Computed values

crystal  space group  system  method  remark  result  experiment
orthorhombic Y2SSe2  #71  (100) in-plane biaxial strain of -3%  r2SCAN meta-GGA  -  lattice constant a 4.034 Å; lattice constant b 5.501 Å; lattice constant c 11.97 Å; density 4.598 g/cm³; mean distance to the nearest neighbour 2.756 Å; shortest distance from Y to its first shell of neighbours 2.752 Å  -
triclinic ordered Si0.25Ge0.75O2  #1  -  HSE06 hybrid DFT  -  theoretical band gap 6.04 eV  -
monoclinic Sn2HfS5Se  #8  -4.5% uniaxial strain parallel to [001]  r2SCAN+D3(BJ)  -  volume 23.2 Å³ per atom  -
rock salt lead selenide  #225  -3.6% uniaxial strain parallel to [111]  B3LYP  -  theoretical smallest direct gap 1.391 eV; energy relative to the unstrained cell 6.521 meV/atom; uniaxial stress, positive in tension -1.739 GPa  unstrained PbSe (rocksalt, Fm-3m): smallest direct gap = 0.29 eV (300 K, direct)
trigonal CdMg2O3  #164  (10-10) in-plane biaxial strain of +1.6%  PET-MAD-S 1.6 (machine-learned potential)  -  energy relative to the unstrained cell 5.100 meV/atom; mean in-plane stress, positive in tension 4.749 GPa  -
orthorhombic Ru3CoY2P4  #21  (001) in-plane biaxial strain of -1%  r2SCAN meta-GGA  without LO-TO splitting  top optical phonon 432 cm⁻¹  -
rhombohedral ordered In0.75Ga0.25Se  #160  -  rVV10  -  energy of formation -0.48 eV per atom  -
cubic Hg3Te2Cl2  #199  -  PBEsol+D3  -  volume 24.5 Å³ per atom  volume = 29.01 Å³/atom (diffraction)
monoclinic AuAg5O4  #12  -  DFT (PBEsol)  -  energy of formation 0.00 eV per atom  -
Al7P2As2Sb3  I-4m2  -  SCAN+rVV10  -  volume 24.6 Å³ per atom  -
EuAg3Ga  I4mm  -  DFT (PBEsol)  -  energy of formation -0.25 eV per atom  -
Hf2SSe2Te  P3m1  -  DFT-LDA  -  theoretical band gap 0.00 eV  -
cubic ordered Ti0.5Zr0.5Zn  #225  in the unit cell of HfZrZn2  DFT (PBEsol)  doubtful  mean Fermi velocity 2.602 10⁵ m/s  -
tetragonal Mg2GeSiSb4  #82  -  DFT (PBEsol)  doubtful  mean electronic relative permittivity 14.87; long-wavelength refractive index (mean over directions) 3.856  -
hexagonal ScRbO2  #194  P = 3 GPa  HSE06 hybrid DFT  -  theoretical smallest direct gap 5.596 eV  -
CaSn2  P-3m1  +4.5% uniaxial strain along [11-20]  r2SCAN meta-GGA  -  volume 30.7 Å³ per atom  -
tetragonal La2CuGeAl6  #99  -  PET-OMat-S (machine-learned potential)  without LO-TO splitting  top optical phonon 336 cm⁻¹  -
rhombohedral BiIn2NaI6  #146  -  DFT (PBEsol)  without LO-TO splitting  top optical phonon 131 cm⁻¹  -
orthorhombic GaInNAs  #31  -  HSE06 hybrid DFT  -  volume 18.7 Å³ per atom  -
rhombohedral ZnCaPH  #166  -  r2SCAN meta-GGA  -  theoretical smallest direct gap 2.473 eV  -
Sn2PtS4Se2  C2/m  +1% biaxial strain in the (100) plane  rVV10  -  energy relative to the unstrained cell 0.852 meV/atom; mean in-plane stress, positive in tension 0.580 GPa  -
rhombohedral Bi2Ba3Se6  #166  -  rVV10  without LO-TO splitting  top optical phonon 170 cm⁻¹  -
tetragonal Ga2AgNaS4  #82  -  r2SCAN meta-GGA  -  hole mass (harmonic mean over directions) 1.820 m_e  -
Au7Cu  Fm-3m  -  r2SCAN meta-GGA  -  density 17.71 g/cm³; mean distance to the nearest neighbour 2.881 Å; lattice constant a 8.148 Å; mean distance from the Au site to its 12 nearest neighbours 2.881 Å  -
LiCuS  P63/mmc  -  HSE06 hybrid DFT  -  volume 14.8 Å³ per atom  -
WSnO4  Pnna  -  DD-r2SCANH  -  theoretical smallest direct gap 2.748 eV  WSnO4 (β, P213): band gap = 2.7 eV (approximate)
tetragonal AuRhSc2  #123  -  MACE-MPA-0 (machine-learned potential)  -  lowest optical phonon at the zone centre (negative if imaginary) 75.10 cm⁻¹  -
tetragonal Au2RhSc  #123  -  DFT (PBEsol)  doubtful  mean Fermi velocity 4.202 10⁵ m/s  -
orthorhombic AlMo3NbTi  #38  -  DFT (PBEsol)  -  volume 15.5 Å³ per atom  -
tetragonal ordered LiCl0.5I0.5  #122  (001) in-plane biaxial strain of -1.5%  HSE06 hybrid DFT  -  theoretical smallest direct gap 5.559 eV  -
cubic N2H8AtCl  #216  -  r2SCAN meta-GGA  -  mean electron mass 0.31 electron masses  -
tetragonal Cu3AuPd2  #123  -  EAM (force field)  -  lowest optical phonon at the zone centre (negative if imaginary) 81.78 cm⁻¹  -